DFT-r2SCAN predicts that cubic trihafnium tetranitride has a density of 13.02 g/cm³, an energy above competing phases of 87 meV/atom and a cohesive energy of 7.25 eV/atom. When it is measured, the density is 13.06 g/cm³ (cubic (c-Hf3N4)).
band alignment in G0W0 (on r²SCAN's bands) predicts that a (0001) slab of beryllium titanium nitride (BeTiN$_{2}$) (space group P$\bar{3}$m1) has an ionisation energy by G0W0 of 8.46 eV and an electron affinity by G0W0 at the most stable face of 4.83 eV.
DFT-r2SCAN predicts that Pd5B (space group Cmcm) has an energy of formation of -0.17 eV per atom.
r²SCAN+rVV10 predicts that potassium sodium ruthenium arsenide (KNaRu$_{3}$As$_{3}$) (space group P4mm) has a density of 6.08 g/cm³, an energy above competing phases of 27 meV/atom, a cohesive energy of 4.35 eV/atom and a states at Fermi level of 0.37 per eV per atom.
r²SCAN+rVV10 gives the intermetallic Y$_{5}$Th$_{3}$Ru$_{8}$ (111) surface (space group Pm$\bar{3}$m) a surface energy of 1.85 J/m².
DFT-r2SCAN gives zirconium pyroarsenate (space group C2/c) a volume of 16.8 Å³ per atom.
r²SCAN+rVV10 gives Ba(OH)2 (space group C2) a density of 4.26 g/cm³, an energy above competing phases of 44 meV/atom and a cohesive energy of 4.46 eV/atom. As measured, Ba(OH)2 (phase not stated) has a density of 4.5 g/cm³ (298 K).
DFT-HSE06 predicts that PbCrO4 (space group I41/a) has a calculated least direct gap of 2.65 eV. As measured, PbCrO4 (monazite, monoclinic P21/n, P21/c) has a band gap of 2.3 eV (optical absorption).